Computed values

formula & symmetry & system & functional & remark & result & measured \\
\hline
rhombohedral CdSnO3 & No. 155 & - & PBE & - & calculated band gap 0.5 eV & CdSnO3 (Pnma): optical gap 3.0 eV (at an unstated temperature) \\
hexagonal ZnSnN2 & No. 187 & - & PBEsol & doubtful & density of states within about 0.2 eV of the Fermi level 0.107 states/eV per atom & - \\
Cs2NiO2 & I4/mmm & on the lattice of Rb2NiO2 & WC & - & largest spin moment on one atom 1.220 μB & - \\
rhombohedral IrNiSi4 & No. 166 & at 2 GPa & PBEsol & - & density of states within about 0.2 eV of the Fermi level 0.217 states/eV per atom & - \\
trigonal Rb3Sb2Cl9 & No. 150 & - & r2SCAN & - & calculated smallest direct gap 2.674 eV & - \\
orthorhombic Te & No. 65 & - & r2SCAN & doubtful: it includes the strain energy of another functional's geometry & energy relative to the P3221 structure 58.44 meV/atom & - \\
monoclinic Si9C & No. 8 & - & PBE & - & density of states within about 0.2 eV of the Fermi level 0.035 states/eV per atom & - \\
tetragonal BaSrTi2O6 & No. 123 & - & r2SCAN & - & calculated band gap 2.2 eV & Ba0.5Sr0.5TiO3 (alloy, Pm-3m): optical gap 3.96 eV (film) \\
tetragonal TiMoN & No. 119 & - & PBE & - & resistivity times mean free path, ρλ (along c) 17.08 10⁻¹⁶ Ω m² & - \\
trigonal Se & No. 152 & +3% biaxial strain in the (0001) plane, other dimensions held & PBE+D3(BJ) & without LO-TO splitting & highest zone-center phonon 205 cm-1 & unstrained Se (trigonal, P3121): highest zone-centre phonon 233 cm⁻¹ (vibrational spectroscopy) \\
cubic Ca2ZrTiO6 & No. 225 & - & MACE-MPA-0 (machine-learned potential) & - & formation energy -3.2 eV/atom & - \\
trigonal Ga2Al4NAs5 & No. 156 & - & GFN1-xTB (tight binding) & without LO-TO splitting & highest zone-center phonon 568 cm-1 & - \\
tetragonal ZrTa2 & No. 139 & -3% uniaxial strain along [001] & EAM (force field) & without LO-TO splitting & highest zone-center phonon 178 cm-1 & - \\
Y3GaN4 & Cmmm & on the lattice of Y3InN4 & PBEsol & - & calculated band gap 0.6 eV & - \\
stage-1 RbC8 & - & -1.5% uniaxial strain along [010] & r2SCAN & - & volume 13 Å³/atom & - \\
tetragonal MgFe3Se4 & No. 115 & no spin & rev-vdW-DF2 & - & density of states within about 0.4 eV of the Fermi level 1.060 states/eV per atom; energy relative to the ferromagnetic start 172.6 meV per Fe atom & - \\